Compound  Space group  System  Theory  Remark  Result  experiment
Sc₅B₂N₇  C2/m, #12  -  MACE-MPA-0 (machine-learned potential)  -  lowest optical phonon frequency at Γ (imaginary shown as negative) -221.6 cm⁻¹  -
Rb₄Au₇Sn₂  R-3m, #166  +0.75% biaxial strain in the (11-20) plane  PBE  -  c-axis lattice parameter 29.76 angstrom; crystallographic density D_x 7.827 g/cm^3; mean nearest-neighbour distance 2.980 angstrom; minimum first-shell distance around Au 2.656 angstrom; longest Au–X distance (X = first-shell neighbor) 2.818 angstrom; strain along the (11-20) plane normal -0.840 %  unstrained Rb4Au7Sn2 (R-3m): a = 6.801, c = 29.09 Å (diffraction)
AgAl₃  Cmmm, #65  -  AM05  -  volume per atom 16 Å³ per atom  -
Mn₂Sb₂O₅  P-3m1, #164  at 4.5 GPa  rev-vdW-DF2  -  relative volume change -5.348 %  -
BaHfTi2O7  Imma  at 12 GPa  HSE06  -  theoretical energy band gap 4.2 eV  -
TiSiC2  P3m1  +1.6% biaxial strain in the (11-20) plane, other dimensions held  PBEsol  -  lowest optical phonon frequency at Γ (imaginary shown as negative) 197.1 cm⁻¹  -
Ca₃ZnF₈  Cmmm, #65  -2.4% biaxial strain in the (100) plane  PBE+U  -  harmonic average of the effective mass of holes over crystal directions 5.438 m_e  -
MnFePtNi  Pmmm, #47  -  MACE-MPA-0 (machine-learned potential)  not the ground state; without LO-TO splitting  highest optical phonon frequency at Γ 261 cm⁻¹  -
baddeleyite-type TiO2  P21/c  -  PBEsol  doubtful: it includes the strain energy of another functional's geometry  formation energy from the elements -3.3 eV per atom  TiO2 (TiO2 type): formation enthalpy -945 kJ/mol
HfWO₅  I4mm, #107  at 4 GPa  r2SCAN  -  volume per atom 19 Å³ per atom  -
CaTi₂SnO₆  P4/mmm, #123  -  MACE-MPA-0 (machine-learned potential)  -  formation energy from the elements -2.8 eV per atom  -
InBN2  Pmmn  -  rev-vdW-DF2  -  crystallographic density D_x 5.621 g/cm^3; mean nearest-neighbour distance 1.621 angstrom; lattice parameter a 2.860 angstrom; unit cell dimension b 5.655 angstrom; c-axis lattice parameter 5.612 angstrom; ⟨d⟩ from the In site to its 3 NNs 2.056 angstrom  -
MoVS₂Se₂  P-6m2, #187  -0.75% biaxial strain in the (0001) plane  LDA  -  net magnetization 0.1 μ_B/atom  -
Ge3Si7  Imm2  -  GFN1-xTB (tight binding)  doubtful: the gap is so narrow that the bands may be inverted  CBM effective mass 0.25 m_e  -
BeSiCTe  -  two-dimensional crystal  RPBE+D3+SOC  -  D(E) averaged from about 0.2 eV below to about 0.2 eV above E_F 0.100 states/eV per atom  -
ordered InP₀.₅Sb₀.₅  P-4m2, #115  at 3 GPa  HSE06  -  theoretical minimum vertical band gap 0.380 eV  -